| Crystal | Space group | System | Method | Remark | Result | experiment |
|---|---|---|---|---|---|---|
| CrTaO5 | P4/n, #85 | - | r2SCAN+U+rVV10 | - | K_0 58 GPa | - |
| Hf3N | R-3c | - | r2SCAN | - | K_0 160 GPa | - |
| Ba2Cd2As3 | C2/m, #12 | - | r2SCAN+rVV10 | - | E_form -1.0 eV atom⁻¹ | - |
| orthorhombic LaGaO3 | Pnma, #62 | - | r2SCAN with independent particles and HSE06's gap, at 589 nm | - | double refraction at 589 nm (if that is longer than the direct-gap wavelength) 0.027; refractive index n at 589 nm (below the direct band gap) 2.09 | - |
| K2TlGdI6 | P2_1/c, #14 | - | r2SCAN+rVV10 | the magnetic order is undecided | total magnetic moment per atom 0.7 Bohr magnetons per atom | - |
| ordered GaSb0.125P0.875 | F-43m, #216 | temperature: 300, mass of: Sb, mass: 31.0 | Boltzmann equation in r2SCAN, with Sb's mass set to 31 | - | four-phonon scattering fraction for heat-carrying modes at 300 K from the Boltzmann transport equation with r2SCAN and an altered atomic mass for one element 11.8 %; mean free path above which phonons carry half of the heat at 300 K (Boltzmann transport equation, r²SCAN, altered mass for one element) 557.4 nm; lattice thermal conductivity along the a axis at 300 K from the Boltzmann transport equation in r2SCAN with the atomic mass of one element changed 55.80 W/mK; b-axis lattice thermal conductivity at 300 K (BTE, r2SCAN) with the atomic mass of one element changed 55.80 W/mK; c-axis lattice thermal conductivity at 300 K from the Boltzmann transport equation in r2SCAN with the atomic mass of one element altered 55.80 W/mK | - |
| SnSb3 | Im-3m, #229 | - | r2SCAN+rVV10 | - | E_form 0.0 eV atom⁻¹ | - |
| ErCu6O8Cl | Fm-3m | - | r2SCAN+U, with independent particles | - | thin-film extinction coefficient (k) at λ = 248 nm 0.58; film RI at 248 nm 1.65 | - |
| CsSn2(AsO4)3 | R-3 | temperature: 900, bands: hse06, carriers: holes, doping: 19 | r2SCAN's bands fitted to HSE06's (with spin-orbit coupling) | - | E_g used (HSE06+SOC) 4.44 eV | - |
| RaAg2GeS4 | I222, #23 | (101) face | r2SCAN+rVV10 | - | surface formation energy 0.6 J/m^2 | - |
| Na4Cu3FeO8 | R-3m, #166 | - | r2SCANh | - | max. atomic moment 4.01 μB; saturation magnetisation μ_0M_s 0.00 T; energy advantage of parallel spin alignment over the best alternative arrangement -1 meV per magnetic atom | - |
| TiFeCoAl | F-43m | - | r2SCAN | - | atomic volume 12 Å³ per atom | - |
| InGa3As4 | P-43m | - | r2SCAN+rVV10 | - | E_form -0.4 eV atom⁻¹ | - |
| Rb2TcBr6 | Fm-3m, #225 | - | HSE06 | - | computed minimum direct band gap 2.59 eV | - |
| palmierite-type Sr3V2O8 | - | - | HSE06 | - | atomic volume 14 Å³ per atom | volume = 14.10 Å³/atom (diffraction) |
| TbFe6Ge6 | Immm | - | r2SCAN | 4f moments left out | total magnetic moment per atom 0.0 Bohr magnetons per atom | - |
| DyRuB2 | Pnma, #62 | (210) face | r2SCAN | - | surface formation energy 2.1 J/m^2 | - |
| Bi3SbTe6 | R-3m, #166 | - | HSE06 | - | computed minimum direct band gap 0.71 eV | - |
| Mo5Cr11 | Pm, #6 | (110) face | r2SCAN+rVV10 | - | surface formation energy 3.0 J/m^2 | - |
| NaInGeSe4 | I-4, #82 | - | r2SCAN+rVV10 | - | atomic volume 28 Å³ per atom | - |
| SrGeO3 | P-1, #2 | temperature: 300 | Boltzmann equation in the hybrid HSE06 | - | direction-averaged lattice thermal conductivity κ_lat at 300 K from the HSE06 phonon BTE 1.83 W/mK; smallest principal value of the HSE06 BTE lattice thermal conductivity tensor at 300 K 1.51 W/mK; κ_L anisotropy (max/min) at 300 K from the HSE06 phonon BTE 1.47; mode-averaged relative phonon linewidth ⟨Γ/ω⟩ (HSE06 + BTE, 300 K) 2.71 %; HSE06 BTE fraction of phonon thermal conductivity arising from intermode tunneling at 300 K 18.89 % | - |
| InVO4 | Cmcm | - | HSE06, with r2SCAN's spin-orbit correction | - | computed absorber energy bandgap (E_g) in the photodiode 4.71 eV | - |
| Fe3Co4Ge | P4/mmm | - | r2SCAN | - | E_form -0.2 eV atom⁻¹ | - |
| ZrTa2N | I4/mmm, #139 | - | r2SCAN | - | atomic volume 16 Å³ per atom | - |
| ErSc(BO3)2 | R-3 | - | r2SCAN | - | atomic volume 11 Å³ per atom | - |
| Sc2RuIr | Fm-3m, #225 | - | r2SCAN | - | plasma energy ħω_p (r2SCAN) 6.80 eV; r2SCAN resistivity of a square wire of width 8 nm at 300 K 10.6 micro-ohm cm; ρ_ph(77 K) from Ziman's formula with r2SCAN 0.47 micro-ohm cm; Drude relaxation time at 300 K (r2SCAN) 29.9 fs; phonon-limited TCR at 300 K 0.375 % per K; ratio of the largest to the smallest principal resistivity calculated with r2SCAN 1.00 | - |
| monoclinic NbTe2 | C2/m | - | optB86b-vdW | - | total magnetic moment per atom 0.0 Bohr magnetons per atom | - |
| La4Sn2O | I4/mmm, #139 | - | r2SCAN, for the best-conducting or the mean polarisation | above a zero of ε1 at 0.47 eV that is too damped to count | energy of the first plasmon for the polarisation of highest conductivity or averaged over polarisations 8.61 eV | - |
| MnPd4 | Cmmm | (001) surface | r2SCAN | - | surface formation energy 1.7 J/m^2 | - |
| ScZr4N4 | C2/m, #12 | spin-orbit: if heavy | r2SCAN | - | phonon-limited resistivity at 300 K along the most conductive direction (r2SCAN, with any spin-orbit correction) 34.13 micro-ohm cm; resistivity along the most resistive direction divided by that along the least resistive (r²SCAN, any spin-orbit correction included) 1.56; electrical resistivity due to phonon scattering at 77 K in the Ziman approximation, using r2SCAN with any correction for spin-orbit interaction 3.47 micro-ohm cm; d ln ρ_e-ph/dT at T = 300 K (r2SCAN, SOC-corrected where applicable) 0.437 % per K; r2SCAN Drude scattering time τ of electrons at 300 K, including any SOC correction 8.3 fs; plasma energy ħω_p calculated with r2SCAN, including any SOC shift 3.85 eV | - |
| Ga4SnSb2Se | I-42m | - | strained cells' levels (r2SCAN, without spin-orbit coupling) | - | hole deformation potential Ξ_h 1.7 eV | - |
| La5AlSi2O13 | Pm | (010) surface | r2SCAN | - | surface formation energy 1.0 J/m^2 | - |